At the PBEsol level, Sc3CoC4 (scandium cobalt carbide) (Immm, No. 71) shows an atomic volume of 10.8 Å^3/atom. When it is measured, the volume is 11.11 Å³/atom (293 K, diffraction).
At the rigid-ion Morse (force field) level, SnGeSi2O8 (Cmm2) shows an atomic volume of 9.5 Å^3/atom.
At the MACE-MPA-0 (machine-learned potential) level, CuPtMn2 (F-43m) (remark: not the ground state) shows an atomic volume of 13.8 Å^3/atom.
At the GFN1-xTB (tight binding) level, ordered In0.5Ga0.25Al0.25N (Pm, No. 6) (-1% uniaxial strain parallel to [001]) shows an atomic volume of 14.9 Å^3/atom.